monoclinic CdSiO₃ in P2₁/c / PBEsol+D3 / calculated smallest direct gap 2.730 eV; vs experimental value: band gap = 5.1 eV (powder, 10 K, synchrotron UV-VUV luminescence excitation edge)
pyrochlore Bi₂Sn₂O₇, biaxially strained by -2% in the (110) plane / PET-OMAD-S (machine-learned potential) / volume 13.3 Å³ per atom
orthorhombic Hf₃Zr₂MnGaSb₂ in Amm2, in the ferromagnetic phase / vdW-DF / density of states within about 0.4 eV of the Fermi level 0.612 states/eV per atom / spin polarisation near the Fermi level 11.39 % / largest spin moment on one atom 3.687 μB
triclinic C₁₀H₈BrNO₂S in P-1 / LDA (remark: doubtful: it includes the strain energy of another functional's geometry) / formation energy -0.11 eV per atom
trigonal calcium magnesium cobalt silicide CaMgCo₂Si₂ in P-3m1, 9 GPa / r²SCAN / volume 14.8 Å³ per atom
tetragonal intermetallic ScAuPb₅ in P4/mmm / r²SCAN / density 10.76 g/cm³ / mean distance to the nearest neighbour 3.123 Å / lattice constant a 4.760 Å / lattice constant c 8.704 Å / mean distance from the Pb site to its first shell of neighbours 3.375 Å
triclinic C₁₄H₁₄N₄O₆ in P-1, under uniaxial strain of -1.5% in the [100] direction / PET-MAD-S 1.6+D3(BJ) (machine-learned potential) (remark: without LO-TO splitting) / highest zone-center phonon 3462 cm⁻¹
trigonal WNbSi₃C₅ in P3m1 / PET-OMat-S (machine-learned potential) / formation energy 0.13 eV per atom
YGaH6 in Fm-3m / r²SCAN / calculated smallest direct gap 3.251 eV
HfCo8 in I4/mmm, spins ferromagnetic / TM / calculated band gap 0.00 eV
monoclinic C₁₀H₁₀F₆IN₂P in C2/m / HSE06+D3 / lattice constant a 13.63 Å / lattice constant b 6.717 Å / lattice constant c 8.261 Å / density 1.959 g/cm³ / mean distance to the nearest neighbour 1.261 Å / β of the conventional cell 105.4 °; vs experimental value: a = 13.683, b = 6.749, c = 8.405 Å (single crystal, 170 K, single-crystal X-ray diffraction, on the paper's own axes)
tetragonal intermetallic MnFe₄Co₄Ni in P4mm, with the lattice vectors of MnFe₄Pt₄Ni / PBEsol / reflectance at 589 nm 61.33 % / refractive index at 589 nm 3.140 / extinction coefficient at 589 nm 3.917 / refractive index at 193 nm 1.061 / extinction coefficient at 193 nm 1.848